First-principles data

cubic CsCdCl₃ (Pm3̄m) / vdW-DF-C09 / calculated minimum vertical band gap 2.125 eV [measured: CsCdCl3 (P63/mmc): optical gap 4.75 eV (optical absorption)]
ordered K₀.₅Na₀.₅I (R3̄m) / RPBE / m_h* (harmonic average over directions) 1.228 m_0
cristobalite-like BPO₄ / DFT (PBEsol) / bulk modulus B_0 56 GPa [measured: bulk modulus 56 GPa (powder, high-pressure X-ray diffraction)]
ordered TiS₀.₇₅Se₁.₂₅ (P3m1) / DFT (PBEsol) / D(E) averaged from about 0.4 eV below to about 0.4 eV above E_F 0.304 states/eV per atom
BiSb₃SeTe₅ (Cm) / rev-vdW-DF2 (remark: doubtful: it relaxed to a cell whose proportions differ from the given one's by over 8%) / formation energy per atom -0.18 eV atom⁻¹
SeS₂ (C2), P1 chemical order, 67% hetero-pairs / HSEsol (remark: doubtful: it includes the strain energy of another functional's geometry) / energy relative to the C2 ordering with 67% unlike pairs -0.055 meV per atom
ZrAl2 (Fd-3m) / WC / calculated bandgap 0.00 eV [measured: ZrAl2 (P63/mmc): band gap 0 eV (a metal, no gap)]
ordered ZnSe₀.₄Te₀.₆ (I4̄m2), [001] axis strained uniaxially by -1.5% / DFT-LDA / E_strained − E_unstrained 0.695 meV per atom / σ_uniaxial (tensile > 0) -0.575 GPa
ordered ScSbS₁.₅Te₁.₅, sheet / AM05 / E_vac − E_CBM 4.17 eV
W₃ReS₈ (P6̄m2), at p = 0.5 GPa / PBE+D3(BJ) (remark: doubtful) / largest single-site spin moment (m_max) 0.265 μ_B
TlGaBi2 (P3m1) / PET-OMat-S (machine-learned potential) / bulk modulus B_0 30 GPa
SiO₂ (P6₄22), (0001) plane strained biaxially by +3% / rigid-ion Morse (force field) / E_strained − E_unstrained 11.39 meV per atom / average in-plane stress (tensile positive) 4.348 GPa